DFT (LDA) predicts that triclinic GeO₈Si₂Ti (P-1) has a harmonic mean of the directional hole effective masses of 1.476 m₀. vdW-DF predicts that rhombohedral CaHgMg₂O₄ (R3m) (at 10 GPa) has a harmonic mean of the directional hole effective masses of 1.524 m₀. DFT-r2SCAN gives monoclinic Ga₂GeO₇Si (Cm) (remark: doubtful) a harmonic mean of the directional hole effective masses of 2.191 m₀. DFT (LDA) gives Sn2SSe (Pmn21) (+3% biaxial strain in the (010) plane) a harmonic mean of the directional hole effective masses of 0.564 m₀. GLLB-SC gives trigonal CdS₂Zn (P3m1) (+1.5% uniaxial strain along [1-100]) a harmonic mean of the directional hole effective masses of 0.545 m₀. rev-vdW-DF2 predicts that rhombohedral B₃GaN₂P₂ (R3m) has a harmonic mean of the directional hole effective masses of 0.408 m₀. DFT-PBEsol gives orthorhombic BaO₆SrTiZr (Pmm2) (-0.8% uniaxial strain along [001]) a harmonic mean of the directional hole effective masses of 1.297 m₀, a strain-induced change in total energy of 0.669 meV atom⁻¹ and a uniaxial stress σ (positive in tension) of -1.866 GPa. DFT-PBE predicts that GaAlAs2 (Pmn21) has a harmonic mean of the directional hole effective masses of 0.138 m₀. MS2 predicts that WS2 (P63/mmc) (+3.6% biaxial strain in the (0001) plane) has a harmonic mean of the directional hole effective masses of 0.523 m₀. As measured, WS2 (single layer, P63/mmc) has a hole mass of 0.4 m_e (monolayer, film, 110 K, ARPES). DFT-PBEsol gives monoclinic CrCuO₂ (C2/m) (-0.5% biaxial strain in the (001) plane) (remark: doubtful) a harmonic mean of the directional hole effective masses of 2.577 m₀. GLLB-SC predicts that rhombohedral BaO₃Ti (-1.6% uniaxial strain along [0001]) (remark: doubtful) has a harmonic mean of the directional hole effective masses of 1.492 m₀. DFT-PBEsol predicts that monoclinic Hf₂LaO₇Sc (C2) (+1.6% uniaxial strain along [010]) has a harmonic mean of the directional hole effective masses of 1.496 m₀, a strain-induced change in total energy of 0.099 meV atom⁻¹ and a uniaxial stress σ (positive in tension) of 0.360 GPa.